Simulation summary

Task: estimate the MACE-MPA-0 (machine-learned potential) result for Cu2O6P2Sr in No. 140.
Answer: mean atomic volume 14 Å³/atom

Task: estimate the SCAN result for AlAsGaN in No. 25 (-2% [001] uniaxial strain).
Answer: density of states within about 0.2 eV of the Fermi energy 0.099 states/eV per atom

Q: What does TPSS give for Pb2SSe in No. 166?
A: The mean atomic volume is 28 Å³/atom.

Q: What does vdW-DF give for BN2Sc in No. 156?
A: The formation energy per atom is -1.0 eV per atom.

Q: What does PBE give for AlNi in No. 59?
A: The crystallographic density D_x is 5.634 g/cm³, the average nearest-neighbour interatomic distance is 2.466 Å, the lattice parameter along the a axis is 2.740 Å, the unit-cell parameter b is 3.615 Å, the c lattice constant is 5.098 Å and the Al-site bond length averaged over the 10 nearest neighbours is 2.605 Å.
In experiments on AlNi (Pm-3m), the density is 5.9 g/cm³ (298 K).

Q: What does HSE06 give for BaTiO3 in Amm2 (-3% biaxial strain in the (001) plane)?
A: The computed lowest direct band-gap energy E_dir is 4.200 eV.
When unstrained BaTiO3 (tetragonal, P4mm) is measured, the smallest direct gap is 3.05 eV (single crystal, 298 K, from k^2 extrapolation, optical absorption edge).

Q: What does PBEsol give for NbO4W in No. 65 (ε_biax = +3% in the (001) plane)?
A: The first-shell O bond distance (max.) is 2.097 Å and the out-of-plane strain normal to (001) is -1.899 %.

Task: estimate the PBE result for MoRh3Zr2 in No. 166 (ε_biax = -1.5% in the (0001) plane).
Answer: out-of-plane strain normal to (0001) 1.232 %

Task: estimate the r2SCAN result for PtRu in No. 187 (at 4 GPa).
Answer: density of states within about 0.2 eV of the Fermi energy 1.315 states/eV per atom and Fermi-surface average of v_F 3.715 10⁵ m/s

Task: estimate the r2SCAN result for AlO3Sc in No. 161 (+2% uniaxial deformation along [1-100], cell otherwise fixed).
Answer: average nearest-neighbour interatomic distance 1.921 Å, min. Al–1NN distance 1.876 Å and first-shell Al bond distance (max.) 2.000 Å

Q: What does HSE06 give for O2Ti in No. 152?
A: The computed VBM–CBM gap is 5.0 eV.
In experiments on O2Ti (phase not stated), the band gap is 3.05 eV (at T above 800 K).

Q: What does MACE-MPA-0 (machine-learned potential) give for VZr2N3 in I4/mmm (remark: without LO-TO splitting)?
A: The highest-frequency Γ mode without LO–TO splitting is 574 1/cm.

Q: What does PBEsol give for HgPb4Rh in No. 97 (+0.75% [100] uniaxial strain)?
A: The density of states within about 0.2 eV of the Fermi energy is 0.582 states/eV per atom.

Q: What does PET-OMat-S (machine-learned potential) give for AlRu in No. 198?
A: The mean atomic volume is 14 Å³/atom.
Experimentally, AlRu (Pm-3m) has a volume of 13.39 Å³/atom (diffraction).

Q: What does PBE give for N2NbTa in No. 187?
A: The density of states within about 0.4 eV of the Fermi energy is 0.091 states/eV per atom and the relative energy E_rel (reference: P-62m ordering) is -0.279 meV per atom.

Q: What does MACE-MPA-0 (machine-learned potential) give for EuOs4Sb12 in Im-3?
A: The formation energy per atom is -0.2 eV per atom.